DFT results

[PBE] rutile SnO2 [P4_2/mnm] (remark: without LO-TO splitting): highest zone-center phonon frequency = 706 cm-1; vs observed: highest zone-centre phonon = 773 cm⁻¹ (rutile (cassiterite), Raman)
[PET-MAD-S 1.6 (machine-learned potential)] CdAg4Sb2 [R-3m] (remark: without LO-TO splitting): highest zone-center phonon frequency = 137 cm-1
[MACE-MPA-0 (machine-learned potential)] hexagonal LiHgC12 [P6/mmm] (remark: doubtful: it relaxed to a cell whose proportions differ from the given one's by over 8%; without LO-TO splitting): highest zone-center phonon frequency = 1423 cm-1
[AM05] cuprite (Cu2O), -1.2% biaxial strain in the (001) plane (remark: without LO-TO splitting): highest zone-center phonon frequency = 666 cm-1; vs observed: unstrained Cu2O (Pn-3m): highest zone-centre phonon = 79 meV (Γ4- (Γ15-) mode)
[SevenNet-l3i5 (machine-learned potential)] HgZnSeTe [Pmm2] (remark: without LO-TO splitting): highest zone-center phonon frequency = 175 cm-1
[PBEsol] AgZn [Pm-3m], on the lattice of MnZn (remark: without LO-TO splitting): highest zone-center phonon frequency = 240 cm-1
[PBEsol] Heusler LuCu2In [Fm-3m], at 10 GPa (remark: without LO-TO splitting): highest zone-center phonon frequency = 199 cm-1
[PET-OMat-S (machine-learned potential)] orthorhombic Ru2GeSi [Pmn2_1] (remark: without LO-TO splitting): highest zone-center phonon frequency = 383 cm-1
[PBEsol] cubic CdZnSc4O8 [F-43m] (remark: without LO-TO splitting): highest zone-center phonon frequency = 648 cm-1
[MACE-MPA-0 (machine-learned potential)] monoclinic CsCrP2Se7 [C2] (remark: without LO-TO splitting): highest zone-center phonon frequency = 397 cm-1
[PBEsol] ScInGa2O6 [P3m1] (remark: without LO-TO splitting): highest zone-center phonon frequency = 709 cm-1
[PET-OMat-S (machine-learned potential)] Pb4ZnS2Te3 [Cm] (remark: without LO-TO splitting): highest zone-center phonon frequency = 222 cm-1
[EAM (force field)] trigonal PdNi2 [P-3m1] (remark: without LO-TO splitting): highest zone-center phonon frequency = 259 cm-1
[PBEsol] CdZnS2 [R3m], -1.5% biaxial strain in the (10-10) plane (remark: without LO-TO splitting): highest zone-center phonon frequency = 333 cm-1
[PET-OMat-S+D3(BJ) (machine-learned potential)] BN, sheet (remark: without LO-TO splitting): highest zone-center phonon frequency = 1348 cm-1
[PBEsol] cubic HgF2, at 10 GPa (remark: without LO-TO splitting): highest zone-center phonon frequency = 280 cm-1
[PBEsol] orthorhombic CdZn2O3 [Imm2], +1.5% biaxial strain in the (001) plane, other dimensions held (remark: without LO-TO splitting): highest zone-center phonon frequency = 504 cm-1
[SevenNet-0 (machine-learned potential)] monoclinic In2FeAlO6 [C2/m] (remark: without LO-TO splitting): highest zone-center phonon frequency = 669 cm-1
[PBEsol] Cs4SnS4 [P-43m], +3.6% biaxial strain in the (001) plane, other dimensions held (remark: without LO-TO splitting): highest zone-center phonon frequency = 313 cm-1
[PBEsol] rhombohedral RbBrF6 [R-3], on the lattice of CsBrF6 (remark: without LO-TO splitting): highest zone-center phonon frequency = 550 cm-1; vs observed: unstrained RbBrF6 (R-3): highest zone-centre phonon = 564 cm⁻¹ (powder, Raman spectroscopy at room temperature)
[r2SCAN] hexagonal LaHg2 [P6/mmm], -2% biaxial strain in the (0001) plane (remark: without LO-TO splitting): highest zone-center phonon frequency = 130 cm-1
[r2SCAN] GaAlN2 [R3m], +3% biaxial strain in the (11-20) plane (remark: without LO-TO splitting): highest zone-center phonon frequency = 674 cm-1
[GFN1-xTB (tight binding)] hcp Cu (remark: without LO-TO splitting): highest zone-center phonon frequency = 145 cm-1
[PBEsol] Mg2SeTe [Pmn21] (remark: without LO-TO splitting): highest zone-center phonon frequency = 293 cm-1